Ge2H6O2Se in Cmcm (on the lattice of Ge2H6O2S) was studied in HSE03, where its theoretical electronic band gap equals 3.59 eV.
WSiSe in P4/nmm was studied in HSE06 hybrid DFT, where its theoretical electronic band gap equals 0.00 eV.
Within HSE06 hybrid DFT, MgWN2 in P63/mmc (+2% biaxial strain in the (0001) plane, other dimensions held) is found to have a theoretical electronic band gap of 1.18 eV.
Within DSH, SrGdF5 in P4/mmm is found to have a theoretical electronic band gap of 10.99 eV.
ordered Na0.25Li0.75O in P-1 (P-1 order with 56% unlike pairs) was studied in DFT (PBEsol) (remark: doubtful: the cells may differ in a second way, such as a distortion that only some of them made, so their differences needn't come from the stated change), where its theoretical electronic band gap equals 2.32 eV.
Within MS0, NiAg4 in I4/mmm is found to have a theoretical electronic band gap of 0.00 eV.
When MnBiO3 (monoclinic distorted perovskite, C2/c) is measured, the band gap is 0.9 eV (powder, soft X-ray emission and absorption). MnBiO3 in Pm-3m was studied in r2SCAN meta-GGA, where its theoretical electronic band gap equals 0.00 eV.
In the lab, Ti3C2Si (P63/mmc) shows a band gap of 0 eV (a metal, no gap). Ti3C2Si in P63/mmc was studied in DFT (PBEsol), where its theoretical electronic band gap equals 0.00 eV.
W3SiC in Cmcm was studied in optB88-vdW, where its theoretical electronic band gap equals 0.00 eV.
Within HSE06 hybrid DFT, GaAl4N2P3 in R3m (+0.8% biaxial strain in the (10-10) plane) is found to have a theoretical electronic band gap of 0.30 eV.
CrNi2S4 in P-1 was studied in HSE06 hybrid DFT (remark: not the ground state), where its theoretical electronic band gap equals 0.00 eV.
Within HSE06 hybrid DFT, ordered Zr0.75Hf0.25Se0.5Te1.5 in P2/m is found to have a theoretical electronic band gap of 0.00 eV.
Ti6CuRhPt4 in Cmmm was studied in HSE06 hybrid DFT, where its theoretical electronic band gap equals 0.00 eV.
MgNi2 in Pnma was studied in HISS, where its theoretical electronic band gap equals 0.00 eV.
Within GW (G0W0@PBEsol), β-acetonitrile (C2H3N) in Cmc21 (at 2 GPa) is found to have a theoretical electronic band gap of 9.79 eV.
ZrTl6 in Fm-3m was studied in HSE06 hybrid DFT, where its theoretical electronic band gap equals 0.00 eV.
Within HSE12s, C3H9ClSi in P21/m (+2% biaxial strain in the (100) plane) is found to have a theoretical electronic band gap of 7.27 eV.
Within HISS+SOC, LaPdSi2 in Cmcm (+1.5% biaxial strain in the (001) plane) is found to have a theoretical electronic band gap of 0.00 eV.
Within B1WC, SnSeO in P31 (+1% biaxial strain in the (0001) plane) is found to have a theoretical electronic band gap of 2.01 eV.
Li2CdTe2 in P21/m (at 1 GPa) was studied in evGW@r2SCAN, where its theoretical electronic band gap equals 2.07 eV.
In experiments on unstrained Gd2O3 (Ia-3), the band gap is 5.6 eV. hexagonal Gd2O3 (+3.6% shear strain between [11-20] and [1-100]) was studied in HSE06 hybrid DFT (remark: doubtful: the k-points may have missed a band edge, or a crossing of bands), where its theoretical electronic band gap equals 5.47 eV.
Within DFT (PBEsol), Co5Ni3Pt2 in Amm2 is found to have a theoretical electronic band gap of 0.00 eV.
Within HSE06 hybrid DFT, ordered Ga0.5In1.5NSb in Pm (+1.2% uniaxial strain along [001]) is found to have a theoretical electronic band gap of 0.00 eV.
C2Cl4N3P in Cmcm was studied in LC-ωPBE, where its theoretical electronic band gap equals 10.95 eV.
Within HSE06 hybrid DFT, Cu2AgSb in P4/mmm is found to have a theoretical electronic band gap of 0.00 eV.
Within vdW-DF3-opt1, ordered PdGe0.5Si0.5 in P21 (on the lattice of Ni2GeSi) is found to have a theoretical electronic band gap of 0.00 eV.
Within HSE06 hybrid DFT, tetragonal BaWO4 (started as I41/a) is found to have a theoretical electronic band gap of 6.23 eV.
K4CuBr5 in R3m was studied in HSE12, where its theoretical electronic band gap equals 3.53 eV.
Within HSE06 hybrid DFT, Co2Pt3Ni3 in Pm is found to have a theoretical electronic band gap of 0.00 eV.
Hf2MoSi2 in C2/m was studied in SOGGA, where its theoretical electronic band gap equals 0.00 eV.
Within DD-r2SCANH, Ba3HfTiMnO9 in P3m1 is found to have a theoretical electronic band gap of 3.19 eV.
CO2 in Pnma (at 3 GPa) was studied in HSE06+D3, where its theoretical electronic band gap equals 8.60 eV.